Q: What does HSE06+D3 give for C9H3Cl2NO2S in C2/c (pressure: 4.5 GPa)?
A: The CBM effective mass is 2.61 m0.

Task: estimate the r²SCAN+D3(BJ) result for C3H7NO2 in P-1 (remark: doubtful: two programs disagree under rVV10).
Answer: CBM effective mass 2.15 m0

Task: estimate the DFT (LDA) result for C1 Hf2 N4 in P-3m1 ((0001) in-plane biaxial strain of +3%, no out-of-plane cell relaxation).
Answer: CBM effective mass 1.04 m0

Q: What does r²SCAN+D3(BJ) give for C2 I4 O2 Pt2 in C2/c (+1.6% (010) biaxial strain) (remark: doubtful)?
A: The CBM effective mass is 1.93 m0.

Task: estimate the DFT-PBEsol result for Al2 As3 In2 Sb1 in Fmm2 (using the In2Ga2As3Sb cell parameters).
Answer: CBM effective mass 0.05 m0

Task: estimate the MS2 result for C1 Cl1 P1 in I4mm (pressure: 1.5 GPa).
Answer: CBM effective mass 0.92 m0

Task: estimate the rev-vdW-DF2 result for Ge1 O3 Pb1 in Pmmn.
Answer: CBM effective mass 0.42 m0

Q: What does DFT (r2SCAN) give for Ba1 La1 N1 O1 in R3m?
A: The CBM effective mass is 0.65 m0.

Task: estimate the DFT-PBEsol result for Hf3Si2O10 in R-3m.
Answer: CBM effective mass 1.05 m0

Q: What does mTASK give for Cs1 K1 Se1 Te1 in P3m1?
A: The CBM effective mass is 0.49 m0.

Task: estimate the r²SCAN+rVV10 result for C7H3ClN2O2 in P-1 (+2.25% (001) biaxial strain).
Answer: CBM effective mass 8.15 m0

Q: What does rev-vdW-DF2 give for C4H20B4Br2N2O6 in P-1 (at 3 GPa) (remark: doubtful)?
A: The CBM effective mass is 7.47 m0.

Task: estimate the DFT (r2SCAN) result for C3H5NS2 in P-1 (pressure: 3 GPa).
Answer: CBM effective mass 2.17 m0

Task: estimate the DFT (LDA) result for Cs2NaAlI6 in P-3m1.
Answer: CBM effective mass 0.47 m0

Q: What does r²SCAN+D3(BJ) give for FeN3O3Br in P63mc (at 3 GPa) (remark: doubtful)?
A: The CBM effective mass is 4.68 m0.

Task: estimate the PBEsol+U result for Mg3BeN2O in P4/mmm.
Answer: CBM effective mass 0.24 m0

Task: estimate the HSE06+D3 result for Cl1 H1 in Pnma (pressure: 6 GPa).
Answer: CBM effective mass 0.56 m0

Q: What does r²SCAN+rVV10 give for SnO in Pmn21?
A: The CBM effective mass is 0.34 m0.

Task: estimate the rev-vdW-DF2 result for As4 O7 S1 in P-1 (pressure: 6 GPa) (remark: doubtful).
Answer: CBM effective mass 1.29 m0

Q: What does DFT (r2SCAN) give for MgCuAlTe3 in Cm (remark: doubtful)?
A: The CBM effective mass is 0.19 m0.

Task: estimate the PBEsol+D3 result for CTe2 in P42/mnm (remark: doubtful: the gap is so narrow that the bands may be inverted).
Answer: CBM effective mass 0.47 m0

Task: estimate the DFT (r2SCAN) result for Nb2Rh2GaBi intermetallic in I-42d (remark: doubtful).
Answer: CBM effective mass 0.25 m0

Q: What does DFT-PBEsol give for C4H12Cl2CoN20 in P4nc (pressure: 8 GPa)?
A: The CBM effective mass is 1.03 m0.

Task: estimate the DFT (LDA) result for the thallium tin gallium fluoride TlSnGaF6 in P3.
Answer: CBM effective mass 0.70 m0

Q: What does SCAN+rVV10 give for ordered Si1.5Ge0.5C in Cmc21 (+1% [100] uniaxial strain, lateral dimensions fixed)?
A: The CBM effective mass is 0.30 m0.

Q: What does DFT (r2SCAN) give for zinc-blende CdSe in F-43m (+0.8% biaxial strain in the (110) plane)?
A: The CBM effective mass is 0.09 m0.
Measurements on CdSe (F-43m) find an electron mass of 0.119 m_e (film, doped, 10.5 nm, 4.2 K, cyclotron resonance).

Q: What does optB88-vdW give for γ-TeO2 in P212121 (+2.25% shear strain between [010] and [100]) (remark: doubtful)?
A: The CBM effective mass is 0.73 m0.

Task: estimate the GLLB-SC result for the lead cadmium selenide PbCdSe2 in P3m1.
Answer: CBM effective mass 0.40 m0

Q: What does DFT (r2SCAN) give for Al1 As1 Ga3 P2 Sb1 in P1 (pressure: 4 GPa)?
A: The CBM effective mass is 0.19 m0.

Task: estimate the TM result for Ba1 Fe1 Lu1 O6 Sr1 in F-43m.
Answer: CBM effective mass 0.73 m0

Q: What does SCAN give for Al1 As1 Cs1 H1 in P3m1 (+1.6% (0001) biaxial strain)?
A: The CBM effective mass is 0.19 m0.

Task: estimate the DFT (r2SCAN) result for N1 O2 Y1 Zr1 in I212121 (pressure: 4 GPa).
Answer: CBM effective mass 0.58 m0